* MnNi2Zn (Fm-3m), (110) surface, 8.0 Å film: r²SCAN+rVV10 net magnetic moment μ 1.21 μ_B/atom
* (001) Ag3Au4La2 surface (Fmmm, no. 69), d_slab = 21.7 Å: GGA-PBEsol surface energy γ 0.97 J m-2
* (10-11) Co5Te6 surface (R-3, no. 148), d_slab = 10.8 Å: SG4 density of electronic states g(E) within roughly 0.2 eV on either side of the Fermi level 0.887 states/eV per atom
* (010) Co4Fe4NiPt surface (Amm2, no. 38), d_slab = 5.4 Å: GGA-PBEsol surface energy γ 2.76 J m-2
* InNa3P2 (P21/c, no. 14), point defect Ge_In (site 1 of 2), 1/8 substitution: GGA-PBEsol (remark: doubtful) substitution energy 0.71 eV
* Pb2HfRuO6 (I4/m), neutral O vacancy (site 2 of 2), 30-atom cell: r2SCAN meta-GGA average displacement of first-nearest-neighbor atoms away from the defect site 0.007 Å, maximum displacement of a host atom from its unrelaxed position 0.681 Å
* AgGa4Zn7 (P-3m1, no. 164): r2SCAN meta-GGA density of electronic states g(E) within roughly 0.4 eV on either side of the Fermi level 0.291 states/eV per atom
* AuCaPtSr (F-43m, no. 216): HSE06 hybrid DFT (remark: doubtful: it includes the strain energy of another functional's geometry) formation energy -0.75 eV per atom
* anti-bixbyite magnesium nitride: DD-r²SCANH calculated largest gap near EF 3.539 eV, calculated HOMO-LUMO energy gap ΔEHL 3.539 eV [measured: band gap = 2.8 eV]
* B4NbTa2 (P1, no. 1): HSE03+SOC density of electronic states g(E) within roughly 0.4 eV on either side of the Fermi level 0.249 states/eV per atom
* Ta2VFe (P4/mmm), (110) surface, 6.5 Å film: GGA-PBEsol electron work function 4.63 eV
* Ag4BrCl2I (I-4, no. 82): AM05 (remark: doubtful: it includes the strain energy of another functional's geometry) enthalpy of mixing ΔH_mix from the I-42d end members Ag2ClBr and Ag2ClI 0.344 meV per atom
* CoRuSi3V (R3m, no. 160), point defect Pt_Ru, 1/4 substitution: r2SCAN meta-GGA density of electronic states g(E) within roughly 0.4 eV on either side of the Fermi level 0.578 states/eV per atom
* MoN4WZn2 (P-6m2, no. 187): GGA-PBEsol formation energy -0.41 eV per atom
* At4MgSn (C2/m, no. 12), two-dimensional (2D) nanosheet, 1-layer slab: PET-MAD-S 1.6+D3(BJ) (machine-learned potential) cleaving energy 0.18 J m-2
* Al4FeSc2Si2 (I4/mmm, no. 139), point defect v_Al⁰, 36-atom supercell, referenced to the pure elements: GGA-PBEsol (remark: doubtful: it relaxed to a cell whose proportions differ from the given one's by over 8%) formation energy E_f 2.37 eV